DFT results

According to SevenNet-l3i5 (machine-learned potential), wurtzite InAs (-1.2% biaxial strain in the (11-20) plane) has an energy relative to the unstrained cell of 2.199 meV/atom and a mean in-plane stress, positive in tension of -0.994 GPa.

According to PET-OMat-S (machine-learned potential), B2 VRu in Pm-3m (remark: without LO-TO splitting) has a top optical phonon of 95 cm-1.

According to MACE-MPA-0 (machine-learned potential), TlYGe2N4 in I-4 has a volume of 14.7 Å³/atom.

According to DFT-PBEsol, TaCu in C2/m (-0.5% uniaxial strain along [100]) has a density of states within about 0.2 eV of the Fermi level of 0.759 states/eV per atom, an energy relative to the unstrained cell of 0.066 meV/atom and a uniaxial stress, positive in tension of -0.414 GPa.

At the rigid-ion Morse (force field) level, BaSrTi2O6 in No. 123 (at 3 GPa) shows a volume of 12.2 Å³/atom.

According to DFT-PBEsol, Co3Pd2Ni2 in R3m has a density of states within about 0.2 eV of the Fermi level of 1.349 states/eV per atom, a spin polarisation near the Fermi level of -72.71 % and a largest spin moment on one atom of 1.812 μB.

At the DFT (LDA) level, Sr2SnGeF8 in No. 99 shows a computed smallest direct gap of 3.627 eV.

According to MACE-MPA-0 (machine-learned potential), Y2HfSiO7 in No. 8 (-0.5% uniaxial strain along [001]) has a volume of 14.9 Å³/atom.

At the MACE-MPA-0 (machine-learned potential) level, L11 AgSbTe2 shows a volume of 28.9 Å³/atom. Experimentally, AgSbTe2 (P4/mmm) has a volume of 27.91 Å³/atom (293 K, diffraction).

According to PET-OMAD-S (machine-learned potential), Au3Bi3In2Sn in No. 156 (+2% biaxial strain in the (0001) plane) has an energy relative to the unstrained cell of 2.021 meV/atom and a mean in-plane stress, positive in tension of 0.539 GPa.

At the optB86b-vdW level, Mo3SnS8 in No. 44 shows a density of states within about 0.4 eV of the Fermi level of 0.223 states/eV per atom.

According to PET-OMat-S (machine-learned potential), CdCo3O4 in No. 8 (remark: not the ground state) has a lowest optical phonon at the zone centre (negative if imaginary) of 59.10 cm⁻¹.